{"formula": "sodium scandium vanadium oxide (Na2Sc2VO6)", "sg": "No. 12", "xc": "r²SCAN+U", "μ_0M [T]": 0.087}
{"formula": "KLi2SbS4", "sg": "I-42m", "xc": "r²SCAN + spin-orbit coupling", "valence-band spin splitting [meV]": 17, "linear spin-splitting coefficient for holes [eV Å]": 0.19, "SOC-induced conduction-band spin splitting [meV]": 0.00}
{"formula": "Sc5Ni2Ru intermetallic", "sg": "No. 140", "xc": "r2SCAN", "R at λ = 450 nm [%]": 54, "R at λ = 550 nm [%]": 51, "R at λ = 633 nm [%]": 53, "R at λ = 650 nm [%]": 52}
{"formula": "barium lanthanum tungsten oxide (Ba2LaWO6)", "sg": "No. 12", "xc": "r²SCAN+U", "EFG tensor eigenvalue V_zz for Ba [×10²¹ V/m²]": -3.63, "Ba quadrupolar asymmetry parameter η_Q": 0.19, "size of the Ba NMR quadrupolar coupling C_Q [MHz]": 20.7, "maximum barium nuclear quadrupole resonance (NQR) frequency [MHz]": 10.4, "EFG tensor eigenvalue V_zz for La [×10²¹ V/m²]": -6.50, "La quadrupolar asymmetry parameter η_Q": 0.76}
{"formula": "Y2Pd5Au", "sg": "Pbam", "xc": "r2SCAN", "yttrium 4d occupation number per atom": 2.0, "band center ε_4d − E_F of occupied Y states [eV]": -3.05, "palladium 4d occupation number per atom": 9.3, "band center ε_4d − E_F of occupied Pd states [eV]": -2.85, "gold 5d occupation number per atom": 9.6, "band center ε_5d − E_F of occupied Au states [eV]": -4.82}
{"formula": "Cs2RhU3O12", "sg": "R-3m", "xc": "HSE06", "calculated direct band gap [eV]": 1.59}
{"formula": "KBe4(BO3)3", "sg": "No. 13", "xc": "r2SCAN", "cell volume per atom [A^3/atom]": 9.1, "measured": "volume = 9.20 Å³/atom (293 K, diffraction)"}
{"formula": "SrDyF5", "sg": "C2/c", "xc": "r2SCAN", "electron density-of-states effective mass [mₑ]": 0.78, "conduction band effective density of states N_c at room temperature [per cm³]": 1.7e+19, "spacing of the two lowest CBs [eV]": 0.48, "hole eff. mass [mₑ]": 4.3, "hole DOS mass m_dh [mₑ]": 3.9, "VB effective density of states at room temperature [per cm³]": 1.9e+20}
{"formula": "lanthanum cobalt silicide (LaCo9Si4)", "sg": "No. 140", "xc": "r2SCAN", "silicon 3p occupation number per atom": 3.1, "band center ε_3p − E_F of occupied Si states [eV]": -4.30}
{"formula": "strontium cadmium technetium oxide (Sr2CdTcO6)", "sg": "No. 2", "xc": "r2SCAN", "Sr 4d partial density of states at the Fermi level per eV per Sr atom": 0.032, "Cd 4d partial density of states at the Fermi level per eV per Cd atom": 0.004, "Tc 4d partial density of states at the Fermi level per eV per Tc atom": 0.77, "O 2p partial density of states at the Fermi level per eV per O atom": 0.094}
{"formula": "cesium nickel fluoride (Cs3NiF7)", "sg": "No. 127", "xc": "r²SCAN+U", "EFG tensor eigenvalue V_zz for Ni [×10²¹ V/m²]": -0.59, "Ni quadrupolar asymmetry parameter η_Q": 0.35, "size of the Ni NMR quadrupolar coupling C_Q [MHz]": 2.32, "maximum nickel nuclear quadrupole resonance (NQR) frequency [MHz]": 1.18}
{"formula": "lithium platinum ruthenium oxide (Li4PtRuO6)", "sg": "No. 5", "xc": "r2SCAN", "distance between the nearest ruthenium and oxygen atoms [Å]": 1.99, "distance between the nearest platinum and oxygen atoms [Å]": 2.02, "distance between the nearest lithium and oxygen atoms [Å]": 2.07}
{"formula": "cesium americium chloride (Cs2AmCl8)", "sg": "No. 12", "xc": "r²SCAN+rVV10", "cell volume per atom [A^3/atom]": 33.8}
{"formula": "SrPtZn11", "sg": "C2/m", "xc": "r2SCAN", "resistivity–mean free path product along the worst axis [×10⁻¹⁶ Ω m²]": 17.1}
{"formula": "SrAuBi intermetallic", "sg": "No. 194", "xc": "r²SCAN+rVV10", "bulk modulus B [GPa]": 50}
{"formula": "Na2S2O6·2H2O", "sg": "Pnma", "xc": "r2SCAN", "band gap pressure coefficient [meV/GPa]": 107, "calculated dE_g/d ln V [eV]": -2.80, "calculated slope of the minimum direct gap vs. ln(V/V_0) [eV]": -3.12, "bulk modulus [GPa]": 26.2}